| Crystal | Space group | System | Functional | Remark | Result | observed |
|---|---|---|---|---|---|---|
| orthorhombic Sr2PdO3 | Immm | uniaxial [001] strain of -1% | WC | without LO-TO splitting | ω_max(Γ) 653 cm^-1 | - |
| tetragonal Nb3GeO8 | P4/mmm | - | DFT-PBE | - | ΔHf -2.2 eV per atom | - |
| TiGeSi2O8 | Immm | +1% biaxial strain in the (100) plane | MACE-MPA-0 (machine-learned potential) | - | V/N 9 Å3/atom | - |
| CoRhPdSn | F-43m | at 15 GPa | DFT-PBE | - | net magnetization 0.4 μB/atom | - |
| monoclinic NaOH | P21/m | +1% biaxial strain in the (001) plane | DFT-r2SCAN | - | V/N 11 Å3/atom | unstrained NaOH (P21/m): volume 10.98 Å³/atom (diffraction) |
| trigonal In2PAs | P3m1 | ordering with P3m1 symmetry, 12% of pairs unlike | PET-OMat-S (machine-learned potential) | - | energy relative to the P3m1 ordering with 25% unlike pairs -0.326 meV atom⁻¹ | - |
| TiSiC2 | P3m1 | +1% uniaxial strain along [0001], other dimensions held | PET-MAD-S 1.6 (machine-learned potential) | without LO-TO splitting | ω_max(Γ) 783 cm^-1 | - |
| monoclinic ZrWO5 | Pm | biaxial ε∥ = +2%, (001) plane | PBE0@PBE | - | theoretical bandgap energy 3.1 eV | - |
| cubic Li3SrAlTe4 | P-43m | +2% (001) biaxial strain, out-of-plane dimension fixed | DFT (LDA) | - | theoretical direct gap Eg,dir 1.298 eV | - |
| monoclinic NbVO5 | Cm | biaxial ε∥ = -0.8%, (001) plane | rSCAN | - | hole effective mass (harmonic mean over directions) 2.055 mₑ | - |
| orthorhombic Ba2ZrTiO6 | Pmm2 | Pm starting geometry | rigid-ion Morse (force field) | doubtful | V/N 14 Å3/atom | - |
| Y3In4AlN8 | C222 | - | HSE06@PBE | - | theoretical direct gap Eg,dir 1.785 eV | - |
| orthorhombic PtGa4 | Fmmm | - | DFT-PBEsol | - | ΔHf -0.3 eV per atom | - |
| trigonal Mg2HgSeTe2 | P3m1 | - | WC | - | ΔHf -0.7 eV per atom | - |
| monoclinic Pb4GeSn3 | P2 | uniaxial [001] strain of +2% | DFT-r2SCAN | - | maximum first-shell bond length around lead 2.977 Å; average Poisson strain -0.689 % | - |
| trigonal GaAl3N4 | P3m1 | - | GW (G0W0 from PBE) | - | theoretical direct gap Eg,dir 4.836 eV | Al0.75Ga0.25N (alloy, wurtzite, P63mc): band gap 5.25 eV (film, 300 K, deep-UV photoluminescence) |
| AlSb | - | - | DFT (LDA) | - | Voigt–Reuss–Hill shear modulus 29.66 GPa; VRH Young's modulus 75.65 GPa; elastic stiffness c11 83.46 GPa; elastic stiffness c12 42.49 GPa; elastic stiffness c44 38.00 GPa | shear modulus 33 GPa (polycrystal, 298 K), Young's modulus 83 GPa (polycrystal, 298 K), C11 88 GPa, C12 44.3 GPa (cubic ZnS structure), C44 41.3 GPa (ZnS type, single crystal, adiabatic) |
| Ba2BiTaO6 | C2/m | - | revPBE | - | theoretical direct gap Eg,dir 2.594 eV | Ba2BiTaO6 (R-3): band gap 3.2 eV (film, 40 nm, optical absorption) |
| CdF2 | - | sheet, +3.2% uniaxial strain along a shortest lattice vector, other dimensions held | RPBE | - | CBM depth below vacuum 4.6 eV | - |
| monoclinic TaTiGeSi3 | C2 | - | PET-MAD-S 1.6 (machine-learned potential) | - | V/N 15 Å3/atom | - |
| orthorhombic LiSr2InSb2 | Pmn21 | - | PET-MAD-S 1.6 (machine-learned potential) | - | Voigt–Reuss–Hill shear modulus 15.94 GPa; VRH Young's modulus 40.81 GPa | - |
| monoclinic CdZnW2O8 | P2 | biaxial ε∥ = -1%, (001) plane | DFT-PBEsol | - | maximum first-shell bond length around oxygen 2.417 Å; ε⊥ (normal to the (001) plane) 0.883 % | - |
| In2AlSb3 | P3m1 | - | DFT (LDA) | - | ΔHf -0.1 eV per atom | - |
| TiTaMoSi6 | P2 | - | PET-MAD-S 1.6 (machine-learned potential) | without LO-TO splitting | ω_max(Γ) 398 cm^-1 | - |